Computed values

crystal & symmetry & system & method & remark & result & lab value \\
\hline
Li2NaH3 (10-10) & P-3m1, trigonal & 10.5 Å thick layer & PBEsol & - & electron affinity 1.33 eV & - \\
wurtzite AlAs (10-10) & - & 10.5 Å thick layer & revPBE & doubtful: it includes the strain energy of another functional's geometry & surface energy 0.60 J/m2 & - \\
AlGaAu & I-4m2, tetragonal & with +4.5% equibiaxial strain applied parallel to (001) & SCAN & - & density of states within about 0.4 eV of the Fermi level 0.288 states/eV per atom & - \\
L12 Ag3Au & Pm-3m & (111) surface, 7.2 Å film & PW91 & - & work function 4.74 eV & - \\
ordered WSi1.5Ge0.5 (010) & Amm2, orthorhombic & 4.6 Å thick layer & PBE & doubtful: it includes the strain energy of another functional's geometry & surface energy 2.01 J/m2 & - \\
perovskite TaKO3 & - & Ti-on-Ta substitution, 1 out of 8 & MACE-MPA-0 (machine-learned potential) & - & substitution energy 1.48 eV & - \\
Ga4CdAs4Se & Cm, monoclinic & Zn-on-Ga substitution (site 2 of 4), 1 out of 12 & BLYP & - & calculated gap between filled and empty levels 0.000 eV & - \\
ordered In0.5Ga0.5S0.5Se0.5 & R3m, rhombohedral & ultrathin sheet, 1L & r2SCAN+D4 & doubtful & electron affinity 3.83 eV & - \\
MoVTi2N2 (100) & Imm2, orthorhombic & 8.0 Å thick layer & r²SCAN & - & mean distance to the nearest neighbour 1.979 Å; distance between the film's outermost nuclei 6.429 Å; shortest distance between two atoms 1.846 Å & - \\
TaWMo2P4 & Cm & neutral P vacancy (next to 3 Mo and 3 W), 24-atom cell, from the pure elements & PBE & - & formation energy 3.14 eV & - \\
Sn4PbTe5 (110) & I4/mmm, tetragonal & 9.7 Å thick layer & SCAN & - & ionization energy 4.30 eV & - \\
GaTe & R3m & sheet, 1 layer & r2SCAN+D3(BJ) & - & hole mass (harmonic mean over directions) 2.008 m_e & - \\
BaTeO4 & I41/a & - & SevenNet-0 (machine-learned potential) & - & elastic constant C44 19.94 GPa; highest zone-centre vibration of the computed cell 738.2 cm⁻¹; Poisson's ratio (Hill average) 0.333; longitudinal speed of sound in a polycrystal 3.924 km/s; transverse speed of sound in a polycrystal 1.964 km/s; elastic Debye temperature 250.5 K & - \\
AgMo4 & Fmmm, orthorhombic & - & PET-OMat-S (machine-learned potential) & - & formation energy 0.19 eV/atom & - \\
ordered In0.5Ga0.5Se0.5Te0.5 & P-6m2, hexagonal & Ge-on-Ga substitution, 1 in every 8, with -0.5% equibiaxial strain parallel to (0001) in the ordered crystal's frame & PBE+D3(BJ) & - & lattice constant a 4.024 Å; lattice constant c 16.76 Å; mean distance from the doped site to its 4 nearest neighbours 2.595 Å; change in volume per atom 0.114 % & - \\
HfO2 & Pbca & - & MACE-MPA-0 (machine-learned potential) & - & volume 11.7 Å³/atom & volume 11.04 Å³/atom (diffraction) \\
ordered Mg0.5Cd0.5O & P4/mmm, tetragonal & - & PBE & - & shear modulus (Hill average) 65.18 GPa; Young's modulus (Hill average) 168.7 GPa; energy of mixing from CdO and MgO in the Fm-3m structure 147.3 meV/atom; Poisson's ratio (Hill average) 0.294; longitudinal speed of sound in a polycrystal 6.194 km/s; transverse speed of sound in a polycrystal 3.345 km/s & - \\
TaSnTiS6 & R3, rhombohedral & ultrathin sheet, 1L & LDA & doubtful & work function 5.92 eV & - \\
L10 FeNi (110) & P4/mmm, tetragonal & 5.3 Å thick layer & LDA & doubtful: it includes the strain energy of another functional's geometry & surface energy 3.00 J/m2 & - \\
Ag3CuI4 & P-43m, cubic & - & MACE-MPA-0 (machine-learned potential) & - & bulk modulus 29 GPa & - \\
ordered W0.75Mo0.25SeTe & Pm, monoclinic & Sb-on-W substitution (next to 4 Se, 2 Te and 2 W), 1 out of 6 & r2SCAN+rVV10 & - & substitution energy 2.47 eV & - \\
LaLuO3 & P21/m & (001) surface, 13.3 Å film & r²SCAN & - & electron affinity 0.97 eV & - \\
AlInMgO4 & Imma, orthorhombic & Hg-on-In substitution, 1 out of 4 & LDA & - & net spin moment of the cell 1 μB; largest spin moment on one atom 0.165 μB & - \\
NbTaN (11-20) & P3m1, trigonal & 7.7 Å thick layer & PBEsol & - & work function 3.69 eV & - \\